Task: estimate the PBEsol result for RbNaGeF<sub>6</sub> in P312, No. 149 (remark: without LO-TO splitting).
Answer: highest optical phonon frequency at Γ 578 cm-1

Q: What does MACE-MPA-0 (machine-learned potential) give for AuPdNiGa in Pmmm, No. 47 (remark: without LO-TO splitting)?
A: The highest optical phonon frequency at Γ is 191 cm-1.

Task: estimate the MACE-MPA-0 (machine-learned potential) result for Na2WBr6 in Fm-3m (remark: without LO-TO splitting).
Answer: highest optical phonon frequency at Γ 199 cm-1

Q: What does PET-OMat-S (machine-learned potential) give for Fe5Si in Cmmm (remark: without LO-TO splitting)?
A: The highest optical phonon frequency at Γ is 344 cm-1.

Q: What does MACE-MPA-0 (machine-learned potential) give for GaAl6NP6 in Cm (remark: without LO-TO splitting)?
A: The highest optical phonon frequency at Γ is 573 cm-1.

Task: estimate the r²SCAN result for indium β-alumina (InAl<sub>11</sub>O<sub>17</sub>) (remark: without LO-TO splitting).
Answer: highest optical phonon frequency at Γ 1044 cm-1

Q: What does PBEsol give for ZrRhAl in P-62m (remark: without LO-TO splitting)?
A: The highest optical phonon frequency at Γ is 337 cm-1.

Task: estimate the MACE-MPA-0 (machine-learned potential) result for Sr<sub>2</sub>CdZnO<sub>2</sub>Te<sub>2</sub> in P3m1, No. 156 (remark: without LO-TO splitting).
Answer: highest optical phonon frequency at Γ 522 cm-1

Task: estimate the SevenNet-0 (machine-learned potential) result for Li<sub>2</sub>YbGdF<sub>8</sub> in I-4, No. 82 (remark: without LO-TO splitting).
Answer: highest optical phonon frequency at Γ 402 cm-1

Task: estimate the PBEsol result for HfZr<sub>4</sub>Hg in P4/mmm, No. 123 (remark: without LO-TO splitting).
Answer: highest optical phonon frequency at Γ 185 cm-1

Q: What does PET-OMAD-S (machine-learned potential) give for Nb4Al3 in I4/mmm (remark: without LO-TO splitting)?
A: The highest optical phonon frequency at Γ is 296 cm-1.

Task: estimate the MACE-MPA-0 (machine-learned potential) result for Ru<sub>3</sub>Ge in P6<sub>3</sub>/mmc, No. 194 (remark: without LO-TO splitting).
Answer: highest optical phonon frequency at Γ 212 cm-1

Task: estimate the PET-OMAD-S (machine-learned potential) result for Au<sub>2</sub>Al<sub>3</sub> in P-3m1, No. 164 (remark: without LO-TO splitting).
Answer: highest optical phonon frequency at Γ 270 cm-1

Task: estimate the PBEsol result for LaAu<sub>4</sub>In<sub>3</sub> in P4/mmm, No. 123 (remark: without LO-TO splitting).
Answer: highest optical phonon frequency at Γ 187 cm-1

Task: estimate the SevenNet-l3i5 (machine-learned potential) result for HfSi<sub>3</sub>S<sub>8</sub> in C2/m, No. 12 (remark: without LO-TO splitting).
Answer: highest optical phonon frequency at Γ 490 cm-1

Task: estimate the rVV10 result for CO<sub>2</sub>-III in Cmce, No. 64 (at 2 GPa) (remark: without LO-TO splitting).
Answer: highest optical phonon frequency at Γ 2304 cm-1
In experiments on CO2 (alpha-CO2 (cubic), Pa-3), the highest zone-centre phonon is 2344 cm⁻¹ (film, 65 K, infrared transmission spectroscopy).

Task: estimate the r²SCAN result for Ba2EuSb2 in P-3m1 (remark: without LO-TO splitting).
Answer: highest optical phonon frequency at Γ 122 cm-1

Task: estimate the PBEsol result for Cs<sub>2</sub>AgLaCl<sub>6</sub> in Fm-3m, No. 225 (remark: without LO-TO splitting).
Answer: highest optical phonon frequency at Γ 288 cm-1

Q: What does MACE-MPA-0 (machine-learned potential) give for WPt<sub>7</sub> in Fm-3m, No. 225 (remark: without LO-TO splitting)?
A: The highest optical phonon frequency at Γ is 185 cm-1.

Q: What does BEEF-vdW give for Be<sub>4</sub>FeSn in F-43m, No. 216 (remark: without LO-TO splitting)?
A: The highest optical phonon frequency at Γ is 722 cm-1.

Q: What does PBEsol give for RbKN<sub>6</sub> in I422, No. 97 (remark: without LO-TO splitting)?
A: The highest optical phonon frequency at Γ is 2166 cm-1.

Task: estimate the PET-OMat-S (machine-learned potential) result for CaSc2In4 in I4/mmm (remark: without LO-TO splitting).
Answer: highest optical phonon frequency at Γ 239 cm-1

Q: What does MACE-MPA-0 (machine-learned potential) give for CeCu2Si2 in I4/mmm (at 12 gigapascals) (remark: without LO-TO splitting)?
A: The highest optical phonon frequency at Γ is 486 cm-1.

Q: What does PET-OMat-S (machine-learned potential) give for Sr<sub>2</sub>Hg<sub>2</sub>InGa<sub>5</sub> in C2, No. 5 (remark: without LO-TO splitting)?
A: The highest optical phonon frequency at Γ is 184 cm-1.

Task: estimate the PBEsol result for PuGa in Pm-3m (remark: without LO-TO splitting).
Answer: highest optical phonon frequency at Γ 153 cm-1

Q: What does MACE-MPA-0 (machine-learned potential) give for CaInBr<sub>3</sub> in Pnma, No. 62 (remark: without LO-TO splitting)?
A: The highest optical phonon frequency at Γ is 222 cm-1.

Q: What does PET-OMat-S+D3(BJ) (machine-learned potential) give for CuSbSeTe in R-3m, No. 166 (remark: without LO-TO splitting)?
A: The highest optical phonon frequency at Γ is 184 cm-1.

Task: estimate the MACE-MPA-0 (machine-learned potential) result for LaIr<sub>3</sub>Ni<sub>2</sub> in P6/mmm, No. 191 (remark: without LO-TO splitting).
Answer: highest optical phonon frequency at Γ 258 cm-1

Task: estimate the MACE-MPA-0 (machine-learned potential) result for Rh4CoNiZn6 in I4/mmm (remark: without LO-TO splitting).
Answer: highest optical phonon frequency at Γ 225 cm-1

Q: What does PET-OMAD-S (machine-learned potential) give for GeSi<sub>4</sub>C<sub>2</sub> in R3m, No. 160 (remark: without LO-TO splitting)?
A: The highest optical phonon frequency at Γ is 761 cm-1.

Q: What does PET-OMat-S (machine-learned potential) give for Co2Cu3Al3 in Pmmm (remark: without LO-TO splitting)?
A: The highest optical phonon frequency at Γ is 319 cm-1.

Q: What does MACE-MPA-0 (machine-learned potential) give for Cu<sub>4</sub>SnO<sub>5</sub> in I4/m, No. 87 (remark: without LO-TO splitting)?
A: The highest optical phonon frequency at Γ is 683 cm-1.